Crystal; Space group; Theory; V/N [Å³/atom]; expt.
As2O5; P212121; SCAN; 12; volume = 12.07 Å³/atom (diffraction)
baryte (barium sulfate); -; PBEsol, at 300 K with vibrations, on the crystal relaxed again in that; 15; volume = 14.46 Å³/atom (diffraction)
inverse Heusler Fe2CoSi; F-43m; MS2; 11; -
hexagonal Mn₃Ge; P6₃/mmc; PBE+D3; 12; -
CuCaP₂O₇; P2₁/c; DFT (PBE); 12; volume = 11.77 Å³/atom (diffraction)
AlTa₄C₃; P6₃/mmc; OFR2; 13; volume = 12.64 Å³/atom (293 K, diffraction)
rhombohedral bismuth triiodide; -; rev-vdW-DF2; 43; volume = 42.23 Å³/atom (diffraction)
2D layered perovskite cesium antimony iodide; -; SCAN; 47; volume = 45.73 Å³/atom (diffraction)